Computed values

crystal	symmetry	system	functional	remark	result	observed
MgCO3	Pnma	(110) surface, 9.4 Å film	DFT-HSE06	-	theoretical minimum direct energy gap 5.869 eV	-
In3P2Sb	P3m1, #156	neutral P_In (next to 4 P), vs. pure elements, 24 atoms/cell	MACE-MPA-0 (machine-learned potential)	-	defect formation enthalpy ΔHf 1.74 eV	-
YSc2InN4	I4/mmm, #139	Sn_Sc, substituted fraction x = 1/8	PET-MAD-S 1.6 (machine-learned potential)	-	ΔE_sub 4.87 eV	-
2H ε-GaSe	-	-	DFT (LDA)	-	theoretical max. energy gap near EF 0.595 eV; theoretical occupied-unoccupied gap 0.595 eV	band gap 2.03 eV (300 K, quoted from Bube 1960)
khatyrkite (Al2Cu)	-	Ni_Cu, substituted fraction x = 1/8	DFT-PBE	doubtful: it includes the strain energy of another functional's geometry	ΔE_sub -0.90 eV	-
W4S7Te	P3m1, #156	Cl_S (site 2 of 7), substituted fraction x = 1/21	PBE+D3(BJ)	-	unit-cell parameter a 3.194 Å; c lattice constant 24.74 Å; mean dopant-site bond length (CN = 3) 2.541 Å; volumetric strain based on volume per atom 0.363 %	-
MoSeS	P-3m1	-	HSE06@PBE	-	theoretical max. energy gap near EF 1.086 eV; theoretical occupied-unoccupied gap 1.086 eV	MoSeS (Janus 1H monolayer, P3m1): optical gap 1.75 eV (monolayer, 77 K, photoluminescence)
Te	P4/mmm, #123	Se_Te (site 1 of 2), with 12.5% selenium	r²SCAN+rVV10	-	near-Fermi-level density of states (DOS, window half-width ≈ 0.4 eV) 0.526 states/eV per atom	-
Na2TaNbO6	R3	-	HSE06@PBE	-	theoretical energy band gap 4.67 eV	-
4H-SiC (10-10) surface	-	10.7 Å film with H-terminated surfaces	PET-OMat-S (machine-learned potential)	-	surface energy referenced to the bulk and molecular H2 -0.164 J m⁻²	-
Hg2Zn2S3Se	P3m1, #156	neutral Zn_Hg (next to 1 S and 3 Se), 32-atom host supercell	DFT (LDA)	-	theoretical occupied-unoccupied gap 0.000 eV	-
YSc2N3 (0 1 0) surface	Immm, #71	9.4 Å thick film	DFT-HSE06	-	theoretical energy band gap 1.20 eV	-
LaScAl2O6 (1 0 0) surface	Imm2, #44	5.3 Å thick film	DFT-PBE	doubtful: the cells may differ in a second way, such as a distortion that only some of them made, so their differences needn't come from the stated change	EA 1.87 eV	-
NbSSe	P6_3mc, #186	atomically thin sheet, 1 ML	PET-OMAD-S (machine-learned potential)	doubtful: it includes the strain energy of another functional's geometry	E_f -0.99 eV per atom	-
Ga2AlAs2Sb	P3m1	(11-20) surface, 8.4 Å film	DFT-PBE	-	EA 3.96 eV	-
Ga3AlN3P	Cm	(010) surface, 6.7 Å film	DFT-PBEsol	-	theoretical energy band gap 1.61 eV	-